Simulation summary

Compound; Symmetry; System; Theory; Remark; Result; experiment
NbRu2Zn; P4/mmm; -; DFT-PBEsol; -; electronic density of states near the Fermi level (within about 0.4 eV) 0.594 states/eV per atom; -
Sr4Hg3Ga; Pmm2; -; DFT-r2SCAN; -; electronic density of states near the Fermi level (within about 0.4 eV) 0.799 states/eV per atom; -
VSeS; P3m1; 3 + 3 superlattice; vdW-DF-cx; -; "electronic density of states near the Fermi level (within about 0.4 eV) 0.611 states/eV per atom; spin polarisation in the vicinity of the Fermi level 7.04 %; highest spin moment of any atom 0.601 Bohr magnetons"; -
Co6AlGa; P4/nmm; 2 + 2 superlattice; DFT-r2SCAN; -; "electronic density of states near the Fermi level (within about 0.4 eV) 0.659 states/eV per atom; spin polarisation in the vicinity of the Fermi level -50.00 %; highest spin moment of any atom 1.763 Bohr magnetons"; -
CaYS2; P4/mmm; -; DFT (LDA); -; electronic density of states near the Fermi level (within about 0.4 eV) 0.292 states/eV per atom; -
Ge2BiAsSe2; Cm; 1 + 1 superlattice; r²SCAN+D3(BJ); -; electronic density of states near the Fermi level (within about 0.4 eV) 0.087 states/eV per atom; -
ScInSe2; R3m; -; DFT-PBEsol; -; electronic density of states near the Fermi level (within about 0.4 eV) 0.148 states/eV per atom; -
CoRhIn4; Pmmm; 2 + 2 superlattice; vdW-DF-cx; -; electronic density of states near the Fermi level (within about 0.4 eV) 0.598 states/eV per atom; -
Pt2InGaSi2; P-4m2; 1 + 1 superlattice; LDA+SOC; -; electronic density of states near the Fermi level (within about 0.4 eV) 0.313 states/eV per atom; -
YPtNiIn; P6_3mc; -; TPSS; -; electronic density of states near the Fermi level (within about 0.4 eV) 0.602 states/eV per atom; -
Co2Cu3Pd3; Pmmm; 1 + 1 superlattice; DFT (LDA); -; "electronic density of states near the Fermi level (within about 0.4 eV) 1.171 states/eV per atom; spin polarisation in the vicinity of the Fermi level -68.77 %; highest spin moment of any atom 1.948 Bohr magnetons"; -
Ti6TaNb; Pmm2; 1 + 1 superlattice; DFT-r2SCAN; -; electronic density of states near the Fermi level (within about 0.4 eV) 1.226 states/eV per atom; -
Hf2Ti2In2AlGa; Pmm2; 1 + 1 superlattice; DFT-HSE06; -; electronic density of states near the Fermi level (within about 0.4 eV) 0.515 states/eV per atom; -
L12 FePt3; -; -; DFT (LDA); not the ground state; "electronic density of states near the Fermi level (within about 0.4 eV) 1.133 states/eV per atom; spin polarisation in the vicinity of the Fermi level -38.39 %; highest spin moment of any atom 2.955 Bohr magnetons; MCA energy (positive for easy-axis anisotropy) 0.000 meV atom⁻¹; magneto-crystalline anisotropy energy (MAE) per volume (positive values favour an easy axis) 0.000 MJ/m³; μ_orb of the most magnetic element 0.113 Bohr magnetons"; "ordered moment = 3.3 μB (for Fe, neutron diffraction); FePt3 (chemically disordered, Fm-3m): magnetic anisotropy constant = 0.006 MJ/m³ (film, uniaxial Ku, disordered by ion irradiation)"
anti-ThCr2Si2-type Gd2BiO2; -; -; SOGGA; -; "electronic density of states near the Fermi level (within about 0.4 eV) 0.142 states/eV per atom; spin polarisation in the vicinity of the Fermi level -12.23 %; highest spin moment of any atom 6.772 Bohr magnetons"; -
Au2InSn; P-3m1; 2 + 2 superlattice; DFT-r2SCAN; -; electronic density of states near the Fermi level (within about 0.4 eV) 0.327 states/eV per atom; -
1T-CrTe2; P-3m1; -; r²SCAN+rVV10; -; "electronic density of states near the Fermi level (within about 0.4 eV) 0.467 states/eV per atom; spin polarisation in the vicinity of the Fermi level 30.96 %; highest spin moment of any atom 3.072 Bohr magnetons; μ_orb of the most magnetic element 0.005 Bohr magnetons"; -
PdAu; R-3m; 4 + 4 superlattice; DFT-HSE06; -; electronic density of states near the Fermi level (within about 0.4 eV) 0.487 states/eV per atom; -
MgTaPt2; P4/mmm; -; WC; -; electronic density of states near the Fermi level (within about 0.4 eV) 0.427 states/eV per atom; -
Pt2Pd2Fe3Co3; Pmm2; 1 + 1 superlattice; DFT-PBEsol; -; "electronic density of states near the Fermi level (within about 0.4 eV) 1.038 states/eV per atom; spin polarisation in the vicinity of the Fermi level -45.55 %; highest spin moment of any atom 2.874 Bohr magnetons"; -
V4Cr; R-3m; -; DFT-PBEsol; -; electronic density of states near the Fermi level (within about 0.4 eV) 1.330 states/eV per atom; -
Ta3Ag; P4/mmm; -; DFT-r2SCAN; -; electronic density of states near the Fermi level (within about 0.4 eV) 0.846 states/eV per atom; -
Ba2TaNbO6; Pmma; 2 + 2 superlattice; rSCAN; -; electronic density of states near the Fermi level (within about 0.4 eV) 0.246 states/eV per atom; -
Hg2CuTi-type Mn2CoGe; -; -; DFT-PBEsol; doubtful; "electronic density of states near the Fermi level (within about 0.4 eV) 0.783 states/eV per atom; highest spin moment of any atom 2.616 Bohr magnetons"; -
NbTaAl; P6_3/mmc; -; DFT-r2SCAN; -; electronic density of states near the Fermi level (within about 0.4 eV) 0.661 states/eV per atom; -
Ca2LaGeN; P4/mmm; -; WC; -; electronic density of states near the Fermi level (within about 0.4 eV) 0.098 states/eV per atom; -
Mn2FeIr2CoGa2; P-4m2; -; LDA (VWN); -; "electronic density of states near the Fermi level (within about 0.4 eV) 0.762 states/eV per atom; spin polarisation in the vicinity of the Fermi level 66.91 %; highest spin moment of any atom 2.921 Bohr magnetons"; -
Nb2V2Pt; P2/m; 1 + 1 superlattice; OFR2; -; electronic density of states near the Fermi level (within about 0.4 eV) 1.151 states/eV per atom; -
NbWFe2Co8; P-4m2; 1 + 1 superlattice; DFT-PBEsol; -; "electronic density of states near the Fermi level (within about 0.4 eV) 1.296 states/eV per atom; spin polarisation in the vicinity of the Fermi level -50.00 %; highest spin moment of any atom 2.541 Bohr magnetons"; -
HgGeSb2; I-42d; -; TPSS; -; electronic density of states near the Fermi level (within about 0.4 eV) 0.117 states/eV per atom; -
PtAg3; Pm-3m; -; AM05; -; electronic density of states near the Fermi level (within about 0.4 eV) 0.323 states/eV per atom; -
3R-TaS2; -; -; optB88-vdW; -; electronic density of states near the Fermi level (within about 0.4 eV) 0.643 states/eV per atom; -